With PBE, we obtain for Al2BAs3 (space group P3m1) a mass density of 3.940 g/cm^3, a nearest-neighbor distance averaged over all atoms of 2.284 Å, an a-axis length of 3.839 Å, a c lattice constant of 9.561 Å and a mean bond length between the Al site and its 4 nearest neighbours of 2.423 Å.

With r2SCAN+rVV10, we obtain for monoclinic Ag3Zn3Sn2 (space group Pm) (remark: doubtful: it includes the strain energy of another functional's geometry) an E_f of 0.08 eV per atom.

With PBE, we obtain for Li2Cd4PtNi (space group R-3m) a mass density of 8.790 g/cm^3, a nearest-neighbor distance averaged over all atoms of 2.751 Å, an a-axis length of 4.575 Å, a c lattice constant of 22.43 Å and a mean bond length between the Cd site and its 8 nearest neighbours of 2.804 Å.

Calculations on RhCo11 (space group Pmm2) with PBEsol yield an a-axis length of 2.495 Å, a cell length b of 11.98 Å, a c lattice constant of 4.288 Å, a mass density of 9.732 g/cm^3, a nearest-neighbor distance averaged over all atoms of 2.431 Å and a minimum first-shell coordination distance d_min of Rh of 2.471 Å.

Calculations on Hg5S4Se (space group Cm) with Stillinger-Weber (force field) yield an average volume per atom of 25.7 Å^3/atom.

Measurements on unstrained Nb2O5 (orthorhombic T-phase, Pbam) find a band gap of 3.42 eV (powder, UV-vis spectroscopy). Calculations on R-Nb2O5 (+1.5% [010] uniaxial strain, lateral dimensions fixed) with PBEsol yield a computed lowest direct bandgap of 2.848 eV.

Calculations on Co3NiSi8 (space group Cmmm) with PW91 yield a near-Fermi-level density of states (DOS, window half-width ≈ 0.4 eV) of 0.291 states/eV per atom.

With r2SCAN, we obtain for Mg2Zn3O5 (space group Imm2) (+3% biaxial strain in the (010) plane) an E_strain of 15.65 meV/atom and a half-trace of the in-plane stress tensor (compression negative) of 7.131 GPa.

With WC, we obtain for cubic LiC (space group F-43m) (remark: doubtful: it includes the strain energy of another functional's geometry) a relative energy vs. the Immm polymorph of 2516 meV/atom.

With r2SCAN, we obtain for monoclinic KAu3S2 (space group C2/m) a minimum first-shell coordination distance d_min of S of 2.306 Å and a longest S–neighbour distance in the first coordination sphere of 2.339 Å.

With PBE0, we obtain for Li2S (space group Fm-3m) (at 4 GPa) a computed lowest direct bandgap of 6.493 eV.

Calculations on orthorhombic GaIn2AsSb2 (space group Imm2) with PET-OMat-S (machine-learned potential) yield a Voigt–Reuss–Hill shear modulus of 22.64 GPa and a Young's modulus (Voigt–Reuss–Hill average) of 57.62 GPa.

Calculations on rhombohedral NiGeSTe (space group R3m) with PET-OMat-S (machine-learned potential) (remark: without LO-TO splitting) yield a maximum zone-center phonon frequency (no LO-TO splitting) of 204 cm-1.

Calculations on orthorhombic TaSbO5 (space group Cmcm) with CHGNet 0.3.0 (machine-learned potential) yield an average volume per atom of 14.2 Å^3/atom.

With SevenNet-l3i5 (machine-learned potential), we obtain for orthorhombic Zr3HfO8 (space group Pmm2) ([100] axis strained uniaxially by -1.5%) an E_strain of 1.563 meV/atom and a stress along the uniaxial loading direction (positive for tension) of -2.897 GPa.

With HSE06@PBE, we obtain for Ge2N2O (space group Cmc21) (+2% uniaxial strain along [010]) a computed E_gap of 4.07 eV.

In experiments on CdTe (F-43m), the volume is 34.01 Å³/atom (diffraction). With CHGNet 0.3.0 (machine-learned potential), we obtain for cinnabar-type CdTe an average volume per atom of 32.6 Å^3/atom.

With HSE03, we obtain for a two-dimensional structure of InGaSSe an ionization potential (IP) of 6.39 eV.

Calculations on ZrTiVN3 (space group P3m1) (on the lattice of ZrTiNbN3) with rSCAN yield a computed E_gap of 0.00 eV.

Calculations on tetragonal HfSnO4 (space group P-4m2) (5 GPa) with PBEsol yield a computed lowest direct bandgap of 2.165 eV.

With PBE, we obtain for orthorhombic TiSiO4 (space group Cmmm) a hole conductivity effective mass (directional harmonic mean) of 1.897 mₑ, a Voigt–Reuss–Hill shear modulus of 144.5 GPa and a Young's modulus (Voigt–Reuss–Hill average) of 359.9 GPa.

With r2SCAN+rVV10, we obtain for Li12Sc4SO11 (space group Amm2) an E_f of -2.33 eV per atom.

Calculations on o-HfO2 (space group Pca21) (biaxial ε_∥ = +1%, (001) plane) with SevenNet-0 (machine-learned potential) yield an E_strain of 2.960 meV/atom and a half-trace of the in-plane stress tensor (compression negative) of 4.133 GPa.

With SevenNet-0 (machine-learned potential), we obtain for rhombohedral SnGeCO (space group R3m) (remark: without LO-TO splitting) a maximum zone-center phonon frequency (no LO-TO splitting) of 548 cm-1.